{"compound": "HfSSe", "space_group": "P3m1", "system": "+6.75% shear strain between [1-100] and [0001]", "method": "LDA", "theoretical Eg^dir [eV]": 1.288}
{"compound": "SnSiGe2", "space_group": "I-42d", "method": "B3PW91", "theoretical Eg^dir [eV]": 1.117}
{"compound": "Ga1 O6 Sc3", "space_group": "#146", "method": "WC", "theoretical Eg^dir [eV]": 4.422}
{"compound": "Ge1 Pb1 Se1 Te1", "space_group": "#160", "method": "B3LYP", "theoretical Eg^dir [eV]": 1.270}
{"compound": "Ge1 Mg2 O2 S2", "space_group": "#8", "system": "under biaxial strain of +1.2% in the (001) plane", "method": "LDA", "theoretical Eg^dir [eV]": 0.887}
{"compound": "cubic strontium zirconate", "space_group": "#221", "method": "HSE", "theoretical Eg^dir [eV]": 5.299}
{"compound": "titanium orthosilicate (TiSiO4)", "space_group": "#150", "method": "LDA", "theoretical Eg^dir [eV]": 3.692}
{"compound": "orthorhombic barium indate", "method": "HSE06@PBE", "theoretical Eg^dir [eV]": 2.289, "measured": "optical gap 2.94 eV (at an unstated temperature, by diffuse reflectance spectroscopy, on a polycrystal)"}
{"compound": "Na1 S1 Sb1 Se1", "space_group": "#160", "method": "HSE06@PBE", "theoretical Eg^dir [eV]": 1.669}
{"compound": "Al1 Ga1 In1 O6 Sc1", "space_group": "#8", "system": "under biaxial strain of +1.2% in the (001) plane", "method": "PBE0", "theoretical Eg^dir [eV]": 5.243}
{"compound": "O4 Si1 Sn1", "space_group": "#3", "system": "uniaxial strain ∥ [010]: -1%", "method": "mBJ", "theoretical Eg^dir [eV]": 4.301}
{"compound": "Te2 Tl1 Y1", "space_group": "#140", "method": "HSE06@PBE", "theoretical Eg^dir [eV]": 1.768}
{"compound": "Ga4 S2 Se1 Te1", "system": "nanosheet, under an in-plane biaxial strain of +2%", "method": "PBEsol+D3(BJ)", "theoretical Eg^dir [eV]": 1.353}
{"compound": "strontium peroxide (SrO2)", "space_group": "#139", "system": "lattice fixed to that of BaO2", "method": "GW (G0W0@PBE)", "theoretical Eg^dir [eV]": 4.853}
{"compound": "SiSn", "space_group": "P63mc", "method": "HSE", "theoretical Eg^dir [eV]": 0.965}
{"compound": "Ge3 Se4 Sn1", "space_group": "#6", "system": "uniaxial strain ∥ [100]: +2%", "method": "rev-vdW-DF2", "theoretical Eg^dir [eV]": 0.882}